DFT results

| crystal | symmetry | functional | result | experimental value |
|---|---|---|---|---|
| La$_4$PdSn$_3$ | Pmm2, No. 25 | r2SCAN | net spin moment (with spin-orbit coupling) 0.07 μB per formula unit | - |
| RbAuF$_2$ | P6$_3$/mmc, No. 194 | r²SCAN shifted to the HSE06 gap+SOC | refractive index at 589 nm (across c) 1.62; refractive index at 589 nm (along c) 1.57 | - |
| YbTcIrSi$_2$ | I$\bar{4}$m2, No. 119 | r2SCAN | sizes of spin moments (with spin-orbit coupling, Yb) 0.19 μB | - |
| BaZnOSe | P3m1, No. 156 | r2SCAN | field gradient Vzz (Se) -14.6 ×10²¹ V/m²; field gradient's asymmetry (Se) 0.00 | - |
| CaNiAl9 | P63/mmc | r2SCAN | volume 18 Å³ per atom | volume 18.07 Å³/atom (diffraction) |
| ScTi3S6 | P-1 | r2SCAN | mean Bader basin volume (Sc) 10.2 Å³; mean Bader basin volume (Ti) 9.4 Å³; mean Bader basin volume (S) 25.6 Å³ | - |
| AgSbF$_4$ | I4$_1$md, No. 109 | r2SCAN | gap slope with pressure -89.9 meV/GPa; theoretical gap slope with log volume 2.93 eV; theoretical least direct gap slope with log volume 1.79 eV; hydrostatic bulk modulus 32.6 GPa | - |
| Co$_2$CrTi$_3$(PO$_4$)$_6$ | R3, No. 146 | r²SCAN+U | electrons per atom (filled shells, P 3p) 1.0; band centre from the valence band top (filled shells, P 3p) -7.85 eV; electrons per atom (filled shells, O 2p) 5.0; band centre from the valence band top (filled shells, O 2p) -5.62 eV | - |
| Cs2K3AuP2 | P63/mmc | r²SCAN+rVV10 | mean Bader basin volume (Cs) 41.5 Å³; mean Bader basin volume (K) 23.9 Å³; mean Bader basin volume (Au) 36.4 Å³; mean Bader basin volume (P) 42.7 Å³ | - |
| BaPdF5 | P-1 | r2SCAN | bulk over shear modulus 2.49; longitudinal sound speed 3.51 km/s; transverse sound speed 1.80 km/s; mean sound speed 2.01 km/s; Debye temperature 244 K; minimum lattice thermal conductivity 0.66 W/(m K) | - |
| BaMnVF$_7$ | C2/c, No. 15 | r²SCAN+U shifted to the HSE06 gap | refractive index at 589 nm (along c) 1.57; refractive index at 589 nm (along a) 1.59; refractive index at 589 nm (along b) 1.62 | - |
| La4Pt2Cu5 | P2/m | r2SCAN | nearest neighbours (Cu–Cu) 2.37 Å; nearest neighbours (Pt–Cu) 2.54 Å; nearest neighbours (La–Cu) 2.97 Å; nearest neighbours (La–Pt) 2.99 Å | - |